* cubic Li₂AgIn in F4̄3m, #216: r2SCAN V/N 17.5 Å³/atom; vs lab value: volume = 17.74 Å³/atom (diffraction)